We ran CHGNet 0.3.0 (machine-learned potential) on GeSiO4 [P-42_1m] ((001) biaxial strain, ε = +2%) and found that its atomic volume is 9.1 Å3/atom. When Sc2O3 [R3m] (-1% uniaxial strain along [1-100]) is calculated with PET-OMat-S+D3(BJ) (machine-learned potential), the atomic volume is 12.3 Å3/atom. Measurements on unstrained Sc2O3 (Ia-3) find a volume of 11.96 Å³/atom (diffraction). When Ti2Nb2Co5Ni [P4/mmm] is calculated with r2SCAN, the average DOS within approximately ±0.2 eV of the Fermi level is 0.847 states/eV per atom, the spin polarisation near the Fermi level is 21.09 % and the highest spin moment of any atom is 1.521 Bohr magnetons. When half-Heusler LiMgP [F-43m] is calculated with PBE+D3, the atomic volume is 17.8 Å3/atom. When Ge2SSe [Pmn21] is calculated with GW (G0W0@PBE), the computed band gap is 1.38 eV. Experiment gives Ge2SSe (alloy, Pnma) a band gap of 1.38 eV (polarised absorption and photoreflectance). We ran HSE06@PBE on 4H-SiC [P6_3mc] (initially P63mc, polymorph 1) and found that its computed Eg (direct) is 4.431 eV. Experimentally, SiC (cubic, F-43m) has a smallest direct gap of 6.0 eV (300 K). When B2 AlIr [Pm-3m] is calculated with SevenNet-l3i5 (machine-learned potential) (remark: without LO-TO splitting), the highest-frequency Γ mode without LO–TO splitting is 258 1/cm. When MgZn [P63/mmc] (+2% biaxial strain in the (0001) plane) is calculated with LDA, the average DOS within approximately ±0.4 eV of the Fermi level is 0.304 states/eV per atom. When GeSe2 [P-3m1] is calculated with rev-vdW-DF2 (remark: without LO-TO splitting), the highest-frequency Γ mode without LO–TO splitting is 264 1/cm. When RuPd2Ni3Si3 [Amm2] is calculated with PET-OMat-S (machine-learned potential), the atomic volume is 12.6 Å3/atom. We ran HSEsol on Zr2GeSiO8 [C2/m] and found that its computed band gap is 2.88 eV. When kyanite (Al2SiO5) [P-1] is calculated with PBEsol, the computed Eg (direct) is 5.756 eV. In experiments on it, the band gap is 9.4 eV (kyanite, 300 K, normal-incidence specular reflectance). When GaAl3N4 [C2/m] ((001) biaxial strain, ε = +2%) is calculated with PBEsol, the electron effective mass m* is 0.27 m_e. We ran rSCAN on Sn2HgSeTe2 [P-3m1] and found that its computed band gap is 0.00 eV. When cubic antiperovskite Ca3GeO is calculated with PBEsol, the atomic volume is 20.5 Å3/atom. In the lab, it shows a volume of 21.14 Å³/atom (diffraction). We ran MACE-MPA-0 (machine-learned potential) on L10 NiFe [P4/mmm] (+1% uniaxial strain along [100], other dimensions held) and found that its energy relative to the unstrained structure is 1.080 meV per atom and its applied uniaxial stress (σ > 0 for tension) is 2.996 GPa.